First-principles data

According to r2SCAN, the (001) surface of YPd5Ga2 (I4/mmm) has a surface energy of 1.5 J/m2. According to r2SCAN, TaV₂O (Cmcm, no. 63) (spin-paired calculation) has a density of 10.30 g/cm³, a cohesive energy of 5.65 eV/atom and a states at Fermi level of 0.69 per eV per atom. According to r2SCAN, Sc₂Ta₂C₃ (R-3m, no. 166) has a largest atomic moment of 0.10 μB, a magnetisation of 0.00 T, a size of the spin polarisation at Fermi level of 0.00 % and a lead of parallel spins over the best other order of -31 meV per magnetic atom. According to r2SCAN, the (50-1) surface of Fe8Co2Ga (C2/m) has a surface energy of 2.5 J/m2. According to r2SCAN, HfTa₇Nb₈C₁₆ (P-1, no. 2) has a theoretical band gap of 0.0 eV. According to r2SCAN, Tc₂Si (I4/mmm, no. 139) has an energy of formation of -0.4 eV/atom. At the r2SCAN level, a (100)-oriented YMgCu₄ surface (F-43m, no. 216) shows a surface energy of 1.5 J/m2. At the r2SCAN level, WNi6Zn (Cmmm) shows a mean energy of a set of vacancies of 1.37 eV. According to HSE06, Ra₃SnO₄ (Pmn2₁, no. 31) has a theoretical least direct gap of 3.59 eV. According to vdW-DF-cx, Mg₃MoO₆ (R-3, no. 148) has a net moment of 0.0 μB/atom. At the r2SCAN level, rhombohedral LaAlO3 (R-3c) shows a volume of 11 Å³/atom. When it is measured, the volume is 10.85 Å³/atom (diffraction). At the r2SCAN+rVV10 level, Mg3Ni2Ga9 (Immm) shows a net moment of 0.0 μB/atom. According to r2SCAN+rVV10, Tl2Mg3Cl8 (C2/m) has a shear modulus of 8 GPa and a Young's modulus of 21 GPa. At the HSE06+D3 level, arsenious sulfide (Pnma, no. 62) shows an energy of formation of -0.1 eV/atom. When As2S3 (α, orpiment, P21/c) is measured, the formation enthalpy is -85.8 kJ/mol (298.15 K). At the r2SCAN level, K₂In₂B₂P₄O₁₆(OH)₂ (P-1, no. 2) shows a net moment of 0.0 μB/atom. At the r2SCAN, against HSE06's band edges level, Co on B's site in MgB9N (R-3m) shows a defect's donor level, below the conduction-band bottom of 1.85 eV, a defect's acceptor level, above the valence-band top of 1.74 eV, a defect's deepest level, from the nearer band edge of 0.63 eV, a peak of the defect's emission of 1.37 eV and a defect's classical barrier to capture of 1.29 eV. At the r2SCAN level, CeRu₃B₂ (P6/mmm, no. 191) shows a volume of 13 Å³/atom. When CeRu3B2 (P6/mmm) is measured, the volume is 13.19 Å³/atom (diffraction). According to r2SCAN, La3Ni2Cu3 (Cmcm) has a bulk modulus of 66 GPa. According to r2SCAN, Mn9Ga7 (P4mm) has a largest atomic moment of 3.68 μB, a magnetisation of 0.22 T, a size of the spin polarisation at Fermi level of 13 % and a lead of parallel spins over the best other order of -77 meV per magnetic atom. At the r2SCAN level, the (100) surface of TaIr3Al2 (P4/mmm) shows a work function of 4.3 eV. According to r2SCAN, against HSE06's band edges, hydrogen in an interstitial position in double perovskite barium indium niobate has a defect's donor level, below the conduction-band bottom of 1.12 eV, a defect's acceptor level, above the valence-band top of 4.00 eV, a defect's deepest level, from the nearer band edge of 1.12 eV and a formation energy of interstitial H⁺ at the valence-band top, from H2 gas of -1.53 eV. At the r2SCAN with spin-orbit coupling level, ReGa₂₆As₂₇ (F-43m, no. 216) shows a spin splitting at the valence edge in r2SCAN of 9 meV, a linear coefficient of the valence edge's spin splitting in r2SCAN of 0.29 eV Å, a share of Rashba's pattern in the valence edge's spins in r2SCAN of 0.00 %, a share of the valence edge's spins on one axis in r2SCAN of 50 % and an overall share of the valence edge's spins on one axis in r2SCAN of 33 %. At the r2SCAN level, SrAuAl₄Ge₂ (R-3m, no. 166) shows an energy of formation of -0.5 eV/atom. At the r2SCAN+rVV10 level, sodium tetrachlorozincate (Pnma, no. 62) shows an energy of formation of -1.8 eV/atom.